Compound	Symmetry	System	Functional	Remark	Result	observed
cubic intermetallic TiTaNbIr	F-43m	-0.5% (001) biaxial strain	GGA-PBEsol	-	electronic density of states near the Fermi level (within about 0.2 eV) 0.728 states/eV per atom; average Fermi velocity 3.736 10⁵ m/s; elastic strain energy 0.932 meV per atom; average in-plane stress (tensile positive) -1.988 GPa	-
Al3NPAs	Imm2	-	PET-OMat-S (machine-learned potential)	-	lowest zone-centre optic mode frequency (negative when imaginary) 100.8 1/cm; κl,avg (300 K) 21.46 W/mK; lattice thermal conductivity (κxx + κyy + κzz)/3 at 300 K with one isotope per element 21.46 W/mK	-
NiCuAg3	Cm	at 4 GPa	r²SCAN	-	lowest zone-centre optic mode frequency (negative when imaginary) 106.7 1/cm	-
hexagonal intermetallic Au3Cu2In	P-6m2	-	DFT-LDA	-	ΔEf 0.08 eV per atom	-
monoclinic YAgS2 (yttrium silver sulfide)	C2/m	-	WC	doubtful: it includes the strain energy of another functional's geometry	ΔEf -1.37 eV per atom	-
In4GaAs5	I-4	-	SCAN	doubtful: it includes the strain energy of another functional's geometry	ΔEf -0.34 eV per atom	-
CrB-type niobium monoboride	Cmcm	[001]–[010] shear strain: +1.5%	rev-vdW-DF2	-	electronic density of states near the Fermi level (within about 0.2 eV) 0.241 states/eV per atom; average Fermi velocity 5.931 10⁵ m/s; elastic strain energy 1.506 meV per atom; shear stress τ 2.784 GPa	-
BaTa2O6	P4/mmm	-	GGA-PBEsol	-	volume per atom 14.0 Å³ per atom	-
orthorhombic intermetallic Ti2NbIr	Ama2	-	PET-OMAD-S (machine-learned potential)	-	bulk modulus B0 169 GPa	-
BN	F-43m	-	DD-r2SCANH	-	calculated band gap 6.60 eV	band gap 6.2 eV (zincblende, 298 K)
orthorhombic ordered Sn0.25Si0.75	Pmmn	-	B1WC	-	volume per atom 22.9 Å³ per atom	-
Zr4CN3	R-3m	at 6 GPa	r²SCAN	-	volume strain εV -2.241 %	-
orthorhombic intermetallic Mo4Pt3Cu	Cmm2	-	r²SCAN	-	ΔEf -0.21 eV per atom	-
triclinic ZnCdAlGa3O8	P-1	-	r2SCAN+D3(BJ)	-	ΔEf -2.07 eV per atom	-
cubic intermetallic MoNi2	Fd-3m	-	r2SCAN-L	-	volume per atom 12.1 Å³ per atom	-
tetragonal ordered In0.6Al0.4P	I-4m2	-	r²SCAN	-	ΔEf -0.50 eV per atom	-
orthorhombic AlSBr	Pmn21	keeping the GaSBr lattice	BEEF-vdW	-	lowest zone-centre optic mode frequency (negative when imaginary) 44.91 1/cm	-
triclinic intermetallic TiW4	P-1	-	OFR2	-	electronic density of states near the Fermi level (within about 0.4 eV) 0.635 states/eV per atom	-
KGeO6I	P312	+2.4% uniaxial strain along [1-100], other dimensions held	r²SCAN	-	elastic strain energy 5.229 meV per atom; uniaxial tensile stress (negative in compression) 4.688 GPa	-
Hf2FeCoAl8	I4/mmm	-	HSE	without LO-TO splitting	highest optical phonon frequency at Γ 421 1/cm	-
trigonal CsLiSnBr6 (cesium lithium tin bromide)	P312	-	rev-vdW-DF2	-	conduction-band effective mass 0.75 m_0	-
orthorhombic intermetallic CrRh	Pmma	pressure: 4 GPa	r²SCAN	-	a-axis lattice constant 4.138 Å; lattice constant b 2.627 Å; length of lattice vector c 4.558 Å; mass per unit volume 10.38 g cm⁻³; average nearest-neighbor distance 2.542 Å; shortest Cr–neighbor distance in the first coordination shell 2.535 Å	-
tetragonal Cd2YSi2 (cadmium yttrium silicide)	I4/mmm	-	PET-MAD-S 1.6 (machine-learned potential)	-	elastic stiffness constant C11 132.4 GPa; elastic stiffness constant C12 46.57 GPa; elastic stiffness constant C13 60.51 GPa; elastic stiffness constant C33 113.1 GPa; elastic stiffness constant C44 -1.39 GPa	-
orthorhombic intermetallic YRhAuCu	Pmmm	-	MACE-MPA-0 (machine-learned potential)	-	bulk modulus B0 127 GPa	-
tetragonal In2N (indium nitride)	I41/amd	-	PET-OMat-S (machine-learned potential)	-	ΔEf 0.41 eV per atom	-
Ba3Lu4O9	R32	+2% biaxial strain in the (0001) plane	HSE	-	calculated Eg^dir 4.546 eV	unstrained Ba3Lu4O9 (R3): band gap 5.64 eV (powder, diffuse reflectance)
orthorhombic intermetallic Ag4Al	Immm	-	GGA-PBEsol	-	Debye temperature ΘD from the average sound velocity 247.7 K	-
tetragonal BSi2Bi	I-42d	-	GGA-PBEsol	-	ΔEf 0.27 eV per atom	-
monoclinic intermetallic Sc4Pd3PtZn2	Cm	-	MACE-MPA-0 (machine-learned potential)	-	polycrystalline transverse sound velocity 1.915 km s⁻¹; Debye temperature ΘD from the average sound velocity 243.3 K	-
cubic PdAg3N (palladium silver nitride)	Pm-3m	-	HSE	-	electronic density of states near the Fermi level (within about 0.2 eV) 0.050 states/eV per atom; Voigt–Reuss–Hill shear modulus 41.88 GPa; modulus of elasticity (Hill average) 111.9 GPa; elastic stiffness constant C11 199.5 GPa; elastic stiffness constant C12 70.04 GPa; elastic stiffness constant C44 31.07 GPa	-
cubic intermetallic TaVMoIr	F-43m	-	SCAN	-	ΔEf -0.47 eV per atom	-
Mg3Ag2Zn	Cmmm	-	MS-PBEl	-	electronic density of states near the Fermi level (within about 0.2 eV) 0.271 states/eV per atom	-